Calculated properties

* cotunnite-type CaH2 (Pnma), +4.5% shear strain between [001] and [100]: PBE0@PBE calculated band gap 4.83 eV
* tetragonal bismuth chloride oxide, [001] axis strained uniaxially by -2%: MACE-MPA-0+D3(BJ) (machine-learned potential) volume 18.4 Å³/atom; vs measured: unstrained BiOCl (P4/nmm): volume = 18.49 Å³/atom (293 K, diffraction)
* ZnMnK₂F₆ (#123): PBE+U largest spin moment on one atom 4.650 μB
* MgZn2O3 (Cm): MACE-MPA-0 (machine-learned potential) volume 12.3 Å³/atom
* TlAuSeTe (#156), at 2 gigapascals: DFT (PBE) lattice constant a 4.428 Å, lattice constant c 7.318 Å, density 8.122 g/cm³, mean distance to the nearest neighbour 2.678 Å, mean distance from the Tl site to its 4 nearest neighbours 2.874 Å
* B2 LuMg (Pm-3m): vdW-DF-cx (remark: without LO-TO splitting) top optical phonon 234 cm-1
* AgLiF₂ (#8): SevenNet-0 (machine-learned potential) energy of formation -1.90 eV/atom
* ZnNi (#187): r2SCAN meta-GGA density of states at the Fermi level 0.672 states/eV per atom
* CSi₃ (#160): DFT (PBE) volume 14.8 Å³/atom
* CaSr₂O₃ (#164): DFT (PBE) mean electron mass 0.54 m_e
* Al₂Cu₂Se₃Te (#5): HSE06 hybrid DFT calculated band gap 1.96 eV
* ordered Sc₀.₅In₀.₅N (#123): DFT (PBEsol) volume 12.1 Å³/atom